DFT results

Ge4SSe7 (space group C2), +1.5% biaxial strain in the (010) plane by r²SCAN (remark: doubtful) => orientationally averaged effective hole mass (harmonic average) 0.548 m_0
rhombohedral Al₃GaO₆ (space group No. 148), R-3 ordered phase, 50% dissimilar pairs by PBEsol => volume 8.9 Å³/atom
GaAlNP (space group P3m1), -2% biaxial strain in the (0001) plane by LDA => volume 14.3 Å³/atom
trigonal Al₄TeSe₂S (space group No. 156), uniaxial strain ε = -0.8% along [1-100] by PBE+D3(BJ) => conduction-band effective mass 0.46 m_0
trigonal Ga₂TeSe (space group No. 156), biaxially strained by -1.6% in the (0001) plane by r²SCAN+D3(BJ) => lattice parameter along the a axis 3.857 angstrom, unit-cell parameter c 33.18 angstrom, theoretical density 5.375 g cm⁻³, avg. NN distance rNN 2.485 angstrom, minimum first-shell coordination distance d_min of Ga 2.413 angstrom, distance from Ga to its farthest first-shell neighbor 2.607 angstrom
KLaPdO3 (space group C2/m), +1.6% biaxial strain in the (010) plane by SevenNet-l3i5 (machine-learned potential) => volume 17.1 Å³/atom; vs observed: unstrained KLaPdO3 (C2/m): volume = 15.97 Å³/atom (294 K, diffraction)
MoRuSe2Te2 (space group P2/m) by PBE => density of states within about 0.2 eV of the Fermi energy 0.466 states/eV per atom
gamma-TiCu by PBE => density of states within about 0.2 eV of the Fermi energy 0.594 states/eV per atom, average Fermi velocity 3.779 10⁵ m/s
MnHg (space group P4/mmm), on the lattice of PdHg by PET-OMat-S (machine-learned potential) => Voigt–Reuss–Hill shear modulus 25.82 GPa, VRH Young's modulus 69.46 GPa, elastic modulus C11 99.80 GPa, elastic modulus C12 47.12 GPa, elastic modulus C13 73.88 GPa, elastic modulus C33 95.95 GPa
TiVO4 (space group Pmn21) by PBEsol => largest local magnetic moment (spin contribution) 0.627 Bohr magnetons
monoclinic Ti₄AlN₅ (space group No. 12) by PBE => theoretical density 5.101 g cm⁻³, avg. NN distance rNN 2.067 angstrom, lattice parameter along the a axis 9.908 angstrom, lattice parameter b 2.967 angstrom, unit-cell parameter c 7.330 angstrom, β (conventional cell) 119.4 degrees
orthorhombic ZrTaNb₂N₄ (space group No. 25) by r²SCAN => distance from Ta to its farthest first-shell neighbor 2.228 angstrom
In5Al2N7 (space group C2), +1.6% biaxial strain in the (001) plane, other dimensions held by PBEsol => orientationally averaged effective hole mass (harmonic average) 0.163 m_0, energy difference ΔE with respect to the unstrained lattice 7.139 meV per atom, average in-plane stress (tensile positive) 5.215 GPa
monoclinic CoAuAs₂S₂ (space group No. 4), biaxially strained by +3% in the (010) plane by PBE => computed band gap Eg 0.00 eV
NbVN2 (space group P3m1), +2% uniaxial strain along [1-100], other dimensions held by PBE => average Fermi velocity 2.555 10⁵ m/s, energy difference ΔE with respect to the unstrained lattice 3.580 meV per atom, uniaxial stress σ (positive in tension) 5.095 GPa
tetragonal SrCu₂O₂ (space group No. 141), biaxially strained by +2% in the (110) plane by PBE+D4 => volume 15.1 Å³/atom
Sr2PbO4-type cadmium orthostannate by r²SCAN => volume 12.7 Å³/atom; vs observed: volume = 12.51 Å³/atom (diffraction)
molybdenum(IV) sulfide, two-dimensional structure, biaxial strain ε∥ = -0.8% by SevenNet-l3i5 (machine-learned potential) => energy difference ΔE with respect to the unstrained lattice 1.963 meV per atom, mean normal membrane stress (tension positive) -1.366 N/m
orthorhombic MoW₂NbC₄ (space group No. 25), at 5 gigapascals by LAK => density of states within about 0.2 eV of the Fermi energy 0.332 states/eV per atom
trigonal strontium zincate (space group No. 156), at 0.5 gigapascals by PBE => bulk elastic modulus 74 GPa
monoclinic Ni₂ZrGeN₄ (space group No. 8), at the lattice parameters of Pb₂ZrGeN₄ by PBEsol => avg. NN distance rNN 1.871 angstrom, ⟨d⟩ from the Ni site to its 3 NNs 1.895 angstrom
B2 WMo, at 6 gigapascals by PBE => computed band gap Eg 0.00 eV
LaSiGeTaO8 (space group I-4m2) by r²SCAN => computed band gap Eg 3.46 eV
cubic In₃GaAs₄ (space group No. 215) by LDA (remark: doubtful) => HV (empirical estimate) 3.270 GPa, polycrystalline P-wave velocity 4.049 km/s, polycrystalline shear wave velocity 1.961 km/s, Debye temperature from elastic wave velocities 220.6 K
Nb (space group Fm-3m) by PBEsol (remark: doubtful: it includes the strain energy of another functional's geometry) => E − E_bcc 344.4 meV per atom
trigonal Mo₂HfCN₂ (space group No. 156) by PBE (remark: doubtful: it includes the strain energy of another functional's geometry) => ΔEf -0.49 eV/atom
rhombohedral TiAl₃O₆ (space group No. 146), biaxially strained by +2.25% in the (0001) plane by revPBE => net magnetization 0.10 Bohr magnetons per atom
CsCl-type YRh by PBEsol => bulk resistivity × MFP, directional mean 14.41 10⁻¹⁶ Ω m², ν_VRH 0.358, polycrystalline P-wave velocity 4.574 km/s, polycrystalline shear wave velocity 2.149 km/s, Debye temperature from elastic wave velocities 267.9 K
HfTiTe6, sheet by PBEsol => density of states within about 0.2 eV of the Fermi energy 0.383 states/eV per atom
rhombohedral CoNi₃ (space group No. 166), uniaxial strain ε = -1.5% along [0001] by LDA => computed band gap Eg 0.00 eV
tetragonal YAlGa₂N₄ (space group No. 82), uniaxial strain ε = +1.6% along [001] by optB88-vdW => conduction-band effective mass 0.26 m_0
orthorhombic MgInAlO₄ (space group No. 74), uniaxial strain ε = -2% along [001] by PBEsol => lattice parameter along the a axis 5.967 angstrom, lattice parameter b 6.182 angstrom, unit-cell parameter c 8.443 angstrom, theoretical density 4.907 g cm⁻³, avg. NN distance rNN 1.971 angstrom, minimum first-shell coordination distance d_min of Al 1.901 angstrom